Crystal, Symmetry, System, Method, Result, expt.
ferroelectric NaNO2, -, -, "r²SCAN, Reuss's bound, as under hydrostatic pressure", bulk modulus B 29 GPa, "bulk modulus 21.9 GPa (single crystal, X-ray diffraction in a diamond anvil cell)"
rock-salt TaC, Fm-3m, -, PBE+D3, lattice parameter a 4.444 Å, a = 4.45 Å
monoclinic TaCl3, C2/m, -, r²SCAN+D3, atomic volume 23.1 A^3/atom, TaCl3 (Fd-3m): volume 41.17 Å³/atom (diffraction)
monoclinic K4Ge(P2S6)2, C2/c, geometry: r2SCAN-rVV10, HSE06 hybrid DFT, calculated direct band gap 3.22 eV, -
Li2B4O7, I41cd, -, "rVV10, Reuss's bound, as under hydrostatic pressure", bulk modulus B 38 GPa, -
MoPt2-type VPt2, Immm, -, RPBE, net spin moment 0.00 μB/atom, -
rhombohedral B4C, R-3m, on the r2SCAN structure, r²SCAN0, calculated electronic band gap 3.39 eV, band gap 2.09 eV (optical measurements)
KAg2SbS4, I-42m, on the r2SCAN+rVV10 structure, CAM-B3LYP, calculated direct band gap 4.85 eV, -
Na2Ti2Sb2O, I4/mmm, -, DFT (PBEsol), atomic volume 19.9 A^3/atom, volume 20.40 Å³/atom (diffraction)
monoclinic Ba2V4Te3O18, C2/c, -, HSEsol, atomic volume 14.8 A^3/atom, "volume 15.09 Å³/atom (293 K, diffraction)"
orthorhombic Be4Si2O7(OH)2, Cmc2_1, -, r²SCANh, atomic volume 8.8 A^3/atom, volume 8.94 Å³/atom (diffraction)
rhombohedral RbBO2, R-3c, -, rVV10, formation enthalpy -2.40 eV per atom, formation enthalpy -971 kJ/mol (298 K)
orthorhombic K3Cu3Th2S7, Cmcm, -, BEEF-vdW, lattice parameter a 4.096 Å; b-axis length 14.419 Å; c-axis lattice parameter 24.859 Å, -
α-CuN3, -, -, SCAN, formation enthalpy 0.61 eV per atom, formation enthalpy 281 kJ/mol
Y2Fe14B, P42/mnm, -, DFT-LDA, longitudinal acoustic velocity (v_L) 6.43 km s⁻¹; transverse elastic wave velocity 3.58 km s⁻¹; characteristic Debye temperature Θ 527 K, Debye temperature 429 K (298 K)
tetragonal CsPb2Br5, I4/mcm, -, r2SCAN meta-GGA, rigidity modulus μ of the isotropic aggregate 8.89 GPa; effective isotropic Young modulus Y 22.2 GPa; Poisson coefficient ν in the isotropic approximation 0.247; elastic stiffness c11 31.5 GPa; elastic stiffness c12 19.1 GPa; elastic stiffness c13 7.5 GPa, -